Within DFT-PBEsol, cubic Cd$_3$Pd in Pm$\bar{3}$m, no. 221 (+3% [001] uniaxial strain) (remark: without LO-TO splitting) is found to have a highest-frequency Γ mode without LO–TO splitting of 160 cm^-1. orthorhombic Ge$_3$Si$_3$N$_8$ in Imm2, no. 44 was studied in HSE06@PBE, where its theoretical minimum direct band gap equals 3.264 eV. monoclinic AlGaP$_2$ in Cm, no. 8 was studied in DFT-r2SCAN, where its harmonic average of the effective mass of holes over crystal directions equals 0.366 m_e. tetragonal Nb$_3$Sr$_2$BaO$_9$ in P4/mmm, no. 123 ((110) plane strained biaxially by +2.4%, remaining dimensions unchanged) was studied in DFT-PBE, where its density of states N(E) averaged over approximately E$_F$ ± 0.4 eV equals 0.267 states/eV per atom and its average of the two in-plane principal stresses (tension taken as positive) equals 8.405 GPa. cubic Hg$_2$Ir$_2$O$_7$ in Fd$\bar{3}$m, no. 227 was studied in PW91 (remark: doubtful: the average over energy may be far from the value at the Fermi level itself, and can even change the other way), where its density of states N(E) averaged over approximately E$_F$ ± 0.4 eV equals 0.581 states/eV per atom. monoclinic Al$_2$ZnPdBe$_2$ in Pm, no. 6 was studied in DFT-r2SCAN, where its density of states N(E) averaged over approximately E$_F$ ± 0.4 eV equals 0.294 states/eV per atom. monoclinic AlGa$_2$As$_3$ in Cm, no. 8 (-1% [100] uniaxial strain) was studied in DFT-PBE, where its lattice constant a equals 20.93 angstrom, its lattice parameter b equals 4.088 angstrom, its c-axis lattice parameter equals 7.040 angstrom, its mass per unit volume equals 4.563 g/cm3, its average distance from each atom to its closest neighbor equals 2.481 angstrom and its shortest As–neighbor distance in the first coordination shell equals 2.472 angstrom. Within DFT-PBEsol, Hf2Nb2Mo2C5 in Cm (+0.8% biaxial strain in the (001) plane) is found to have a density of states N(E) averaged over approximately E$_F$ ± 0.4 eV of 0.353 states/eV per atom, a strain energy per atom of 2.230 meV atom⁻¹ and an average of the two in-plane principal stresses (tension taken as positive) of 3.797 GPa. Within WC, orthorhombic TlYBr$_4$ in Cmmm, no. 65 (+2.25% [001] uniaxial strain) is found to have a theoretical band gap of 2.9 eV. Within PET-MAD-S 1.6+D3(BJ) (machine-learned potential), rhombohedral In$_2$SeS in R3m, no. 160 is found to have a ΔH$_f$ of -0.7 eV/atom. wurtzite CdS (B4-type starting model) was studied in revPBE+D3(BJ), where its theoretical band gap equals 1.3 eV. As measured, it has a band gap of 2.58 eV (at 1.3 K). monoclinic Hg$_3$PbSe$_2$Te$_2$ in Cm, no. 8 was studied in PBE+D3(BJ) (remark: doubtful: the gap is so narrow that the bands may be inverted), where its electron effective mass m* equals 0.14 m_e. Within PET-OMat-S (machine-learned potential), CuInSTe in I212121 (remark: without LO-TO splitting) is found to have a highest-frequency Γ mode without LO–TO splitting of 259 cm^-1. Within MACE-MPA-0 (machine-learned potential), hexagonal NbTa$_2$N$_3$ in P$\bar{6}$m2, no. 187 is found to have a V/N of 11 A^3/atom. hexagonal Na$_2$S in P6$_3$/mmc, no. 194 (P = 2 GPa) was studied in DFT-PBE, where its harmonic average of the effective mass of holes over crystal directions equals 0.564 m_e. Within PW91, a sheet of MnGa2S4 is found to have a density of states N(E) averaged over approximately E$_F$ ± 0.2 eV of 0.286 states/eV per atom, a near-E$_F$ spin polarization of 14.60 % and a maximum local spin moment of 3.889 μ_B. Within revTPSS, Zn4Te3Se in P-43m is found to have a ΔH$_f$ of -0.4 eV/atom. Within SevenNet-0 (machine-learned potential), orthorhombic Ti$_3$WO$_8$ in C222, no. 21 is found to have a lowest zone-center optical phonon frequency (negative if imaginary) of 66.95 cm^-1. rhombohedral Ni$_5$Fe$_2$ in R$\bar{3}$m, no. 166 was studied in MACE-MPA-0 (machine-learned potential), where its V/N equals 11 A^3/atom. Within DFT-PBEsol, orthorhombic TiZrSr$_2$O$_6$ in Pmm2, no. 25 is found to have a theoretical minimum direct band gap of 2.909 eV. Within DFT-PBEsol, orthorhombic Ca$_2$Sr$_2$As$_2$O in Imm2, no. 44 (in the Sr$_2$Ca$_2$Sb$_2$O lattice) (remark: without LO-TO splitting) is found to have a highest-frequency Γ mode without LO–TO splitting of 337 cm^-1. monoclinic Zn$_2$CdSSe$_2$ in Cm, no. 8 was studied in HSE06@PBE, where its theoretical minimum direct band gap equals 1.871 eV. Within DFT-PBEsol, rhombohedral Zn$_3$Sn$_2$O$_5$ in R3m, no. 160 is found to have a mass per unit volume of 6.159 g/cm3, an average distance from each atom to its closest neighbor of 2.059 angstrom, a lattice constant a of 3.255 angstrom, a c-axis lattice parameter of 45.27 angstrom and a mean bond length between the Sn site and its 4 nearest neighbours of 2.296 angstrom. MnP-type FeAs was studied in DFT (LDA) (remark: doubtful), where its density of states N(E) averaged over approximately E$_F$ ± 0.2 eV equals 0.477 states/eV per atom.